First-principles data

- Sr3IrSn3 (C2/m): DFT-r2SCAN modulus of rigidity 24.0 GPa, modulus of elasticity 61.4 GPa, Poisson's coefficient ν 0.28, ρ 6.36 g/cm³, modulus of hydrostatic compression 45.9 GPa, elastic anisotropy index Aᵁ 0.40
- Y2RhAgGa4 (Amm2): DFT-r2SCAN modulus of rigidity 53.0 GPa, modulus of elasticity 136 GPa, Poisson's coefficient ν 0.28, ρ 7.46 g/cm³, modulus of hydrostatic compression 102 GPa, elastic anisotropy index Aᵁ 0.51
- LaNiZr2N4 (Cmcm): DFT-r2SCAN modulus of rigidity 118 GPa, modulus of elasticity 297 GPa, Poisson's coefficient ν 0.26, ρ 7.10 g/cm³, modulus of hydrostatic compression 204 GPa, elastic anisotropy index Aᵁ 0.09
- ZrNb2Te6 (C2/m): r2SCAN+rVV10 modulus of rigidity 24.2 GPa, modulus of elasticity 57.9 GPa, Poisson's coefficient ν 0.20, ρ 6.85 g/cm³, modulus of hydrostatic compression 30.0 GPa, elastic anisotropy index Aᵁ 1.4
- Bi4V2O11 (P2_1/c): DFT-r2SCAN modulus of rigidity 36.4 GPa, modulus of elasticity 87.7 GPa, Poisson's coefficient ν 0.20, ρ 7.53 g/cm³, modulus of hydrostatic compression 48.7 GPa, elastic anisotropy index Aᵁ 0.77
- ErPtSi (Pnma): DFT-r2SCAN modulus of rigidity 71.0 GPa, modulus of elasticity 183 GPa, Poisson's coefficient ν 0.29, ρ 11.9 g/cm³, modulus of hydrostatic compression 146 GPa, elastic anisotropy index Aᵁ 0.26
- Cs3Bi2Br9 (P-3m1): r2SCAN+rVV10 modulus of rigidity 8.2 GPa, modulus of elasticity 21.0 GPa, Poisson's coefficient ν 0.28, ρ 4.82 g/cm³, modulus of hydrostatic compression 15.8 GPa, elastic anisotropy index Aᵁ 0.00; vs experiment: density = 4.65 g/cm³, bulk modulus = 12.3 GPa (powder)
- C17H22N2O2 (P1): r2SCAN+rVV10 modulus of rigidity 6.5 GPa, modulus of elasticity 17.1 GPa, Poisson's coefficient ν 0.32, ρ 1.34 g/cm³, modulus of hydrostatic compression 15.5 GPa, elastic anisotropy index Aᵁ 2.4
- PtGa5 (I4/mcm): DFT-r2SCAN modulus of rigidity 54.2 GPa, modulus of elasticity 137 GPa, Poisson's coefficient ν 0.27, ρ 8.78 g/cm³, modulus of hydrostatic compression 96.3 GPa, elastic anisotropy index Aᵁ 0.42
- CuFe5O8 (F-43m): r2SCAN+U modulus of rigidity 67.5 GPa, modulus of elasticity 180 GPa, Poisson's coefficient ν 0.34, ρ 5.21 g/cm³, modulus of hydrostatic compression 183 GPa, elastic anisotropy index Aᵁ 0.20
- BaMg2P2 (Fddd): r2SCAN+rVV10 modulus of rigidity 20.2 GPa, modulus of elasticity 53.8 GPa, Poisson's coefficient ν 0.33, ρ 3.27 g/cm³, modulus of hydrostatic compression 53.7 GPa, elastic anisotropy index Aᵁ 4.6
- Nb5Ni4P4 (I4/m): DFT-r2SCAN modulus of rigidity 119 GPa, modulus of elasticity 303 GPa, Poisson's coefficient ν 0.28, ρ 7.90 g/cm³, modulus of hydrostatic compression 227 GPa, elastic anisotropy index Aᵁ 0.05
- TiTeS (P3m1): r2SCAN+rVV10 modulus of rigidity 21.6 GPa, modulus of elasticity 53.3 GPa, Poisson's coefficient ν 0.23, ρ 4.90 g/cm³, modulus of hydrostatic compression 28.8 GPa, elastic anisotropy index Aᵁ 2.5
- YSc2IrO8 (Cmmm): DFT-r2SCAN modulus of rigidity 65.9 GPa, modulus of elasticity 175 GPa, Poisson's coefficient ν 0.33, ρ 5.52 g/cm³, modulus of hydrostatic compression 165 GPa, elastic anisotropy index Aᵁ 2.4
- Ba2Cu3AgAs4 (P-4m2): DFT-r2SCAN modulus of rigidity 34.0 GPa, modulus of elasticity 88.4 GPa, Poisson's coefficient ν 0.30, ρ 6.99 g/cm³, modulus of hydrostatic compression 73.6 GPa, elastic anisotropy index Aᵁ 0.47
- YSc3O6 (Ia-3): DFT-r2SCAN modulus of rigidity 79.5 GPa, modulus of elasticity 207 GPa, Poisson's coefficient ν 0.30, ρ 4.21 g/cm³, modulus of hydrostatic compression 175 GPa, elastic anisotropy index Aᵁ 0.04